ThOsBr (thorium osmium bromide) (P4/nmm) by r2SCAN+rVV10 -> V/N 25.2 Å³ per atom
MgTe2 (magnesium telluride) (P-421m) by rev-vdW-DF2 -> calculated density 4.90 g/cm^3, formation energy with respect to competing phases 131 meV per atom
Rb4Cu4Br8Cl3 (P4/mmm), no spin by r2SCAN+rVV10 -> V/N 26.6 Å³ per atom
BaTe (Cmcm) by DFT-PBE -> V/N 41.2 Å³ per atom [experimental value: BaTe (Fm-3m): volume 42.62 Å³/atom (diffraction)]
gamma-Ga by DFT-PBE -> magnetic moment 0.00 μB/atom
Y2MgCu2 intermetallic (P4/mbm) by DFT (r2SCAN) -> incompressibility 65 GPa
MnGeB2O6 (R-3) by r2SCAN+U -> site magnetic moment (max.) 4.34 μB, magnetisation μ_0M 0.00 T, magnetic energy difference ΔE = E_other − E_FM (lowest-energy other order) -1 meV per magnetic atom
BiYO2Cl2 (P4mm) by hybrid DFT (HSE06) -> theoretical smallest direct gap 4.06 eV